DFT results

chalcostibite copper antimony disulfide (Pnma) (-0.5% axial strain in the [001] direction) was studied in DFT-PBEsol, where its volume equals 20.0 Å³ per atom. In experiments on unstrained CuSbS2 (Pnma), the volume is 20.70 Å³/atom (diffraction). LuAuGe (P63mc) (-2% uniaxial strain along [1-100]) was studied in DFT-r2SCAN, where its volume equals 19.8 Å³ per atom. In the lab, unstrained LuAuGe (P63mc) shows a volume of 19.68 Å³/atom (diffraction). MgBe$_{2}$S$_{3}$ (Cc) was studied in DFT-PBEsol, where its static permittivity equals 7.7. LaAlTe$_{2}$ (Pm) (-3.6% [001] uniaxial strain, lateral dimensions fixed) was studied in DFT-HSE06, where its calculated smallest direct gap equals 0.803 eV, its energy relative to the unstrained cell equals 14.33 meV/atom and its uniaxial stress, positive in tension equals -4.620 GPa.